Calculated properties

hybrid DFT (HSE06) gives Y6Ga2CN (P4/mmm) a D(E) averaged from about 0.2 eV below to about 0.2 eV above E_F of 0.245 states/eV per atom.
SCAN gives Bi2FeScO6 (P4/mmm) (remark: doubtful) a D(E) averaged from about 0.2 eV below to about 0.2 eV above E_F of 0.522 states/eV per atom and a highest spin moment of any atom of 1.888 μ_B.
rSCAN predicts that PdTe5 (C2/m) has a D(E) averaged from about 0.2 eV below to about 0.2 eV above E_F of 0.146 states/eV per atom.
DFT-LDA predicts that Sc2CuGeO5 (P3m1) has a D(E) averaged from about 0.2 eV below to about 0.2 eV above E_F of 0.488 states/eV per atom and a highest spin moment of any atom of 0.027 μ_B.
DFT (PBEsol) gives MnCoGe (P63/mmc) a D(E) averaged from about 0.2 eV below to about 0.2 eV above E_F of 0.795 states/eV per atom, a spin polarization around the Fermi energy of -11.33 %, a highest spin moment of any atom of 2.494 μ_B, a MCA energy density (+ easy axis, − easy plane) of -0.314 MJ/m³ and an orbital moment of the most magnetic element of 0.014 μ_B. In experiments on MnCoGe (P63/mmc), the ordered moment is 2.4 μB (hexagonal Ni2In-type, for Mn, NMR).
DFT (PBEsol) gives Mn8Ga (I4/mmm) a D(E) averaged from about 0.2 eV below to about 0.2 eV above E_F of 1.206 states/eV per atom.
SCAN predicts that PtNiAl2 (P4/mmm) has a D(E) averaged from about 0.2 eV below to about 0.2 eV above E_F of 0.367 states/eV per atom and a mean carrier speed at the Fermi energy of 7.817 10⁵ m/s.
rVV10 gives HfFeAl5 (P4/mmm) (-3.6% biaxial strain in the (110) plane) (remark: doubtful: the average over energy may be far from the value at the Fermi level itself, and can even change the other way) a D(E) averaged from about 0.2 eV below to about 0.2 eV above E_F of 0.377 states/eV per atom.